[HSE06 hybrid DFT] Mg4P6N12S in I-43m: theoretical max. energy gap near EF = 6.293 eV, theoretical energy separation between the highest filled and lowest empty states = 6.293 eV
[r2SCAN meta-GGA] LiSr3TaO6 in R-3c, neutral lithium-on-tantalum antisite defect (Li_{Ta}), cell size N_atoms = 44: theoretical max. energy gap near EF = 3.549 eV, theoretical energy separation between the highest filled and lowest empty states = 0.805 eV
[r2SCAN0] Cs2GeCl5Br in I4mm, Te substituting for Br, 1 in 4 (remark: doubtful): theoretical max. energy gap near EF = 2.314 eV
[HSE12s] SrSnO3 in R-3c, Si substituting for Sn, 1 in 8: theoretical max. energy gap near EF = 3.727 eV, theoretical energy separation between the highest filled and lowest empty states = 3.727 eV [lab value: undoped SrSnO3 (orthorhombic perovskite, Pnma): band gap 4.27 eV (indirect)]
[ωB97X] ordered Mg0.125Zn0.875S0.625Se0.375 in Cm, neutral sulfur vacancy defect (Vac_{S}) (site 5 of 5), cell size N_atoms = 32: theoretical max. energy gap near EF = 6.534 eV, theoretical energy separation between the highest filled and lowest empty states = 6.534 eV
[r2SCAN meta-GGA] Na2LiScCl6 in R3: theoretical max. energy gap near EF = 4.479 eV, theoretical energy separation between the highest filled and lowest empty states = 4.479 eV
[r2SCANh] rhombohedral tetracesium lead hexabromide, copper-for-lead substitution (Cu_{Pb}), substitution level 1/4: theoretical max. energy gap near EF = 2.963 eV, theoretical energy separation between the highest filled and lowest empty states = 1.918 eV, net spin magnetic moment per cell = 1 Bohr magnetons, largest local spin magnetic moment μ_spin = 0.554 Bohr magnetons [lab value: undoped Cs4PbBr6 (R-3c): optical gap 3.6 eV (powder, 295 K, diffuse reflectance)]
[HSE06 hybrid DFT] BaV2O6 in C2/m, neutral O vacancy (site 3 of 3), 27-atom cell: theoretical max. energy gap near EF = 2.724 eV, theoretical energy separation between the highest filled and lowest empty states = 1.401 eV, net spin magnetic moment per cell = 2 Bohr magnetons, largest local spin magnetic moment μ_spin = 1.173 Bohr magnetons
[HSE06 hybrid DFT] ordered W0.25Mo0.75SSe in Imm2, vanadium-for-molybdenum substitution (next to 3 S and 3 Se), substitution level 1/6: theoretical max. energy gap near EF = 0.797 eV, theoretical energy separation between the highest filled and lowest empty states = 0.000 eV
[WC] ordered ZnSe0.25Te0.75 in Pmm2: theoretical max. energy gap near EF = 0.830 eV, theoretical energy separation between the highest filled and lowest empty states = 0.830 eV
[HLE16] Pb5SSe2Te2 in Fmm2, Br substituting for Te (site 1 of 2), 1 in 6: theoretical max. energy gap near EF = 1.338 eV, theoretical energy separation between the highest filled and lowest empty states = 0.000 eV
[rVV10] ordered AlSCl0.5Br0.5 in Cm, neutral bromine vacancy defect (Vac_{Br}), cell size N_atoms = 36 (remark: doubtful): theoretical max. energy gap near EF = 1.200 eV
[HISS] titanite-type CaGe2O5 in C2/c, sodium-for-calcium substitution (Na_{Ca}), substitution level 1/4 (remark: doubtful): theoretical max. energy gap near EF = 3.507 eV
[r2SCAN+rVV10] alpha-MoO3 in Pnma, As substituting for Mo, 12.5% As: theoretical max. energy gap near EF = 1.087 eV, theoretical energy separation between the highest filled and lowest empty states = 1.087 eV [lab value: undoped MoO3 (orthorhombic alpha-MoO3, Pnma): band gap 3.2 eV]
[revM06] Ba3CaRu2O9 in P63/mmc, neutral Ca interstitial, 30-atom cell (remark: not the ground state; doubtful: a missing or small moment may come from starting with too little spin, or none): theoretical max. energy gap near EF = 3.856 eV, theoretical energy separation between the highest filled and lowest empty states = 3.856 eV, net spin magnetic moment per cell = 6 Bohr magnetons, largest local spin magnetic moment μ_spin = 1.965 Bohr magnetons
[HSE06 hybrid DFT] Y3CuGeSe7 in P6_3, tin-for-germanium substitution (Sn_{Ge}), substitution level 1/4: theoretical max. energy gap near EF = 2.050 eV, theoretical energy separation between the highest filled and lowest empty states = 2.050 eV
[HSE06 hybrid DFT] Al2B6N5P3 in P3m1: theoretical max. energy gap near EF = 0.858 eV, theoretical energy separation between the highest filled and lowest empty states = 0.858 eV
[evGW@r2SCAN] tribarium silicate in I4/mcm: theoretical max. energy gap near EF = 5.526 eV, theoretical energy separation between the highest filled and lowest empty states = 5.526 eV
[HSE06+D3(BJ)] ZrSSe in P2/m, neutral sulfur vacancy defect (Vac_{S}), cell size N_atoms = 24 (remark: doubtful: the moment doesn't fit the electron count, so bands are partly filled on this k-mesh): theoretical max. energy gap near EF = 1.341 eV, theoretical energy separation between the highest filled and lowest empty states = 0.000 eV, net spin magnetic moment per cell = 1 Bohr magnetons, largest local spin magnetic moment μ_spin = 0.162 Bohr magnetons [lab value: undoped ZrSSe (alloy, P-3m1): band gap 1.32 eV (optical absorption)]
[r2SCAN meta-GGA] Sc3GaO6 in R-3, tin-for-gallium substitution (Sn_{Ga}) (site 1 of 2), substitution level 1/4: theoretical max. energy gap near EF = 4.985 eV, theoretical energy separation between the highest filled and lowest empty states = 0.000 eV
[MS-PBEl] ordered Ge0.375Si0.625 in I-42m, neutral silicon vacancy defect (Vac_{Si}) (next to 4 Si), cell size N_atoms = 64: theoretical max. energy gap near EF = 0.227 eV, theoretical energy separation between the highest filled and lowest empty states = 0.000 eV
[r2SCAN meta-GGA] stannite Cu2HgSiTe4 in I-42m, silver-for-copper substitution (Ag_{Cu}), substitution level 1/8: theoretical max. energy gap near EF = 0.277 eV, theoretical energy separation between the highest filled and lowest empty states = 0.277 eV
[TM] ordered Cd0.5Zn1.5SiO4 in Imm2, tin-for-silicon substitution (Sn_{Si}), substitution level 1/4: theoretical max. energy gap near EF = 1.324 eV, theoretical energy separation between the highest filled and lowest empty states = 1.324 eV
[HISS] Rb2KMnF6 in I4/m, neutral fluorine vacancy defect (Vac_{F}) (4-fold site), cell size N_atoms = 30 (remark: doubtful): theoretical max. energy gap near EF = 3.231 eV
[N12] Mg4CdZnSe6 in P2/m, neutral Cu interstitial, 48-atom cell: theoretical max. energy gap near EF = 0.742 eV, theoretical energy separation between the highest filled and lowest empty states = 0.000 eV
[HSE06 hybrid DFT] InGa6AlN8 in P3m1: theoretical max. energy gap near EF = 2.097 eV, theoretical energy separation between the highest filled and lowest empty states = 2.097 eV
[r2SCAN meta-GGA] scandium orthoaluminate perovskite, cobalt-for-scandium substitution (Co_{Sc}), substitution level 1/8: theoretical max. energy gap near EF = 2.346 eV, theoretical energy separation between the highest filled and lowest empty states = 1.090 eV
[DFT (PBEsol)] ordered Mg0.25Cd0.75Te in Pmm2, iodine-for-tellurium substitution (I_{Te}) (next to 4 Cd), 6.25% I doping: theoretical max. energy gap near EF = 0.999 eV, theoretical energy separation between the highest filled and lowest empty states = 0.000 eV
[HSE06 hybrid DFT] Na2AgP in Cmcm, lead-for-sodium substitution (Pb_{Na}), substitution level 1/16: theoretical max. energy gap near EF = 0.636 eV, theoretical energy separation between the highest filled and lowest empty states = 0.000 eV
[r2SCAN0] ordered GeS0.375Te0.625 in Cm: theoretical max. energy gap near EF = 1.687 eV, theoretical energy separation between the highest filled and lowest empty states = 1.687 eV
[HSE06 hybrid DFT] defect chalcopyrite zinc aluminum telluride, lead-for-aluminum substitution (Pb_{Al}) (site 2 of 2), substitution level 1/10: theoretical max. energy gap near EF = 1.186 eV, net spin magnetic moment per cell = 1 Bohr magnetons, largest local spin magnetic moment μ_spin = 0.157 Bohr magnetons
[evGW0@r2SCAN] ordered Hf0.5Zr0.5O2 in I4_1md, neutral hafnium vacancy defect (Vac_{Hf}), cell size N_atoms = 24: theoretical max. energy gap near EF = 2.483 eV, theoretical energy separation between the highest filled and lowest empty states = 2.190 eV